γ′-TaCo₃ by GGA-PBEsol (remark: without LO-TO splitting) => top zone-centre optical mode 266 cm^-1
antifluorite Mg₂Sn, under 3 GPa pressure by MACE-MPA-0 (machine-learned potential) (remark: without LO-TO splitting) => top zone-centre optical mode 222 cm^-1; vs observed: Mg2Sn (antifluorite, Fm-3m) at ambient pressure: highest zone-centre phonon = 221 cm⁻¹ (ceramic, 300 K, Raman spectroscopy)
AlB2-type YB₂ (P6/mmm, #191), under 4 GPa pressure by PET-OMAD-S (machine-learned potential) (remark: without LO-TO splitting) => top zone-centre optical mode 641 cm^-1
WTaAl2 (P4/mmm) by LDA (remark: without LO-TO splitting) => top zone-centre optical mode 332 cm^-1
w-BN (P6₃mc, #186), +1% isotropic strain within the (10-10) plane by non-SCC DFTB (tight binding) (remark: without LO-TO splitting) => top zone-centre optical mode 942 cm^-1; vs observed: unstrained BN (hexagonal, AA' stacking, P63/mmc): highest zone-centre phonon = 1367 cm⁻¹ (infrared spectroscopy)
cubic Cl3 K1 Mg1 (Pm-3m, #221) by vdW-DF-cx (remark: without LO-TO splitting) => top zone-centre optical mode 309 cm^-1
tetragonal Se1 Te1 Zn2 (P-4m2, #115) by GGA-PBEsol (remark: without LO-TO splitting) => top zone-centre optical mode 195 cm^-1
tetragonal TiH₂ by r²SCAN (remark: without LO-TO splitting) => top zone-centre optical mode 1412 cm^-1
cubic Co1 S1 Sb1 (P2₁3, #198) by PET-OMAD-S (machine-learned potential) (remark: without LO-TO splitting) => top zone-centre optical mode 345 cm^-1
hcp Ti, +1.6% isotropic strain within the (0001) plane by r²SCAN (remark: without LO-TO splitting) => top zone-centre optical mode 185 cm^-1
B2 RuAl (Pm-3m, #221) by r²SCAN (remark: without LO-TO splitting) => top zone-centre optical mode 323 cm^-1
anatase TiO₂, under 1.5 GPa pressure by GGA-PBEsol (remark: without LO-TO splitting) => top zone-centre optical mode 627 cm^-1; vs observed: TiO2 (anatase, I41/amd) at ambient pressure: highest zone-centre phonon = 639 cm⁻¹ (powder, Raman)